Calculated properties

- SrIr4Ga2Ge4 (I-42m): DFT-HSE06 theoretical electronic band gap 0.4 eV
- LuCdSn (No. 139): DFT-r2SCAN bare intraband plasma frequency ħω_p 4.05 eV, smallest principal value of unscreened ħω_p 2.85 eV, lowest plasmon excitation energy 12.96 eV, solar absorptance at zero transmittance 45 %, VLT (10 nm film) 20 %, spectral width of the hyperbolic regime 0.00 eV
- CrB-type NbB: DFT-r2SCAN elastic stiffness constant C$_{11}$ 500 GPa, elastic stiffness constant C$_{12}$ 140 GPa, elastic stiffness constant C$_{13}$ 168 GPa, elastic stiffness constant C$_{22}$ 543 GPa, elastic stiffness constant C$_{23}$ 123 GPa, elastic stiffness constant C$_{33}$ 552 GPa
- Sr$_3$Zn$_4$In$_2$ (No. 12): DFT-r2SCAN elastic stiffness constant C$_{11}$ 64.6 GPa, elastic stiffness constant C$_{12}$ 32.8 GPa, elastic stiffness constant C$_{13}$ 24.8 GPa, elastic stiffness constant C$_{22}$ 79.3 GPa, elastic stiffness constant C$_{23}$ 21.5 GPa, elastic stiffness constant C$_{33}$ 63.9 GPa
- CeNi$_5$Sn (No. 194): DFT-r2SCAN volume 14 Å3/atom; vs measured: volume 14.68 Å³/atom (diffraction)
- YMn2Ge2 (I4/mmm): DFT-r2SCAN maximum integrated spin magnetization within an atomic sphere 3.53 μ_B; vs measured: ordered moment 2.23 μB (for Mn, 2 K, neutron powder diffraction)
- K2WBr2Cl4 (I4/m): DFT-HSE06 theoretical electronic band gap 1.5 eV
- C10H10ClN3O2S (Cc): r2SCAN+rVV10 nitrogen 2p occupation number per atom 3.5, occupied N 2p band center relative to the valence band maximum -4.79 eV, sulfur 3p occupation number per atom 1.6, occupied S 3p band center relative to the valence band maximum -7.49 eV, chlorine 3p occupation number per atom 5.0, occupied Cl 3p band center relative to the valence band maximum -3.56 eV
- clinoenstatite (MgSiO$_3$): GW (G0W0@r2SCAN) theoretical smallest direct band-gap energy E$_g$,dir 8.43 eV, spectral weight of the quasiparticle peak at the VBM 0.81, Z$_{CBM}$ 0.87; vs measured: MgSiO3 (enstatite, Pbca): band gap 8.8 eV (300 K, normal-incidence specular reflectance)
- C$_{15}$H$_{12}$Au$_2$Cl$_6$N$_4$ (No. 2): r2SCAN+rVV10 hydrogen 1s occupation number per atom 0.7, occupied H 1s band center relative to the valence band maximum -5.90 eV, chlorine 3p occupation number per atom 5.4, occupied Cl 3p band center relative to the valence band maximum -2.03 eV
- CsHfPS$_5$ (No. 2): r2SCAN+rVV10 P–S nearest-neighbor distance 1.97 angstrom, Hf–S nearest-neighbor distance 2.43 angstrom, Cs–S nearest-neighbor distance 3.50 angstrom
- GdLuCu$_2$O$_2$S$_2$ (No. 99): DFT-HSE06 theoretical electronic band gap 2.6 eV
- Eu3SbO6 (R-3): DFT-r2SCAN Sb–O nearest-neighbor distance 2.01 angstrom, Eu–O nearest-neighbor distance 2.36 angstrom
- Sc$_5$MgAl$_3$ (No. 193): DFT-r2SCAN (remark: metallic, and in good metals electrons carry most of the heat) bulk-to-shear modulus ratio 1.34, P-wave velocity V$_P$ 6.98 km/s, transverse speed of sound 4.27 km/s, Debye velocity 4.71 km/s, Θ$_D$ 509 K, amorphous limit of the lattice thermal conductivity 1.1 W/mK
- NaPbInCl4 (P21/m): r2SCAN+rVV10 Na–Cl nearest-neighbor distance 2.59 angstrom, In–Cl nearest-neighbor distance 2.80 angstrom, Pb–Cl nearest-neighbor distance 2.86 angstrom
- Cu$_3$GaAl$_2$Se$_6$ (No. 5): DFT-r2SCAN elastic stiffness constant C$_{46}$ 0.0 GPa
- Rh$_2$ZnAl (No. 123): DFT-r2SCAN intraband plasma frequency 5.96 eV, Fermi-surface rms average of v$_F$ 8.26 ×10⁵ m/s, ρ·λ 11.9 ×10⁻¹⁶ Ω m², ω$_p$,min 5.46 eV, maximum plasma energy ħω_p 6.20 eV, product of resistivity and electron mean free path along the most favourable axis 11.1 ×10⁻¹⁶ Ω m²
- CsPbRuBr$_6$ (No. 5): r2SCAN+rVV10 volume 36 Å3/atom
- Mg3Pt2 (P-3m1): DFT-r2SCAN volume 18 Å3/atom
- ScTiCo$_4$Al$_2$ (No. 123): DFT-r2SCAN maximum integrated spin magnetization within an atomic sphere 0.98 μ_B, ΔE (lowest non-altermagnetic order minus lowest altermagnetic order) -54 meV per magnetic atom
- SrMg$_{10}$Ag$_2$ (No. 69): DFT-r2SCAN G 18.7 GPa, elastic modulus 48.7 GPa, Poisson's ratio σ 0.31, mass per unit volume 3.01 g/cc, modulus of hydrostatic compression 41.6 GPa, universal elastic anisotropy index 0.85
- NdNi2Sb2 (I4/mmm): DFT-r2SCAN average Bader charge of Nd 1.53 e, average Bader charge of Ni -0.31 e, average Bader charge of Sb -0.45 e
- Ti3Al7 (C2/m): DFT-r2SCAN (remark: metallic, and in good metals electrons carry most of the heat) bulk-to-shear modulus ratio 1.34, P-wave velocity V$_P$ 8.13 km/s, transverse speed of sound 4.97 km/s, Debye velocity 5.49 km/s, Θ$_D$ 654 K, amorphous limit of the lattice thermal conductivity 1.6 W/mK
- NiRhZn$_2$ (No. 123): DFT-r2SCAN Ni 3d PDOS at E$_F$ (states/eV/Ni atom) 0.50, Rh 4d PDOS at E$_F$ (states/eV/Rh atom) 0.37, Zn 3d PDOS at E$_F$ (states/eV/Zn atom) 0.012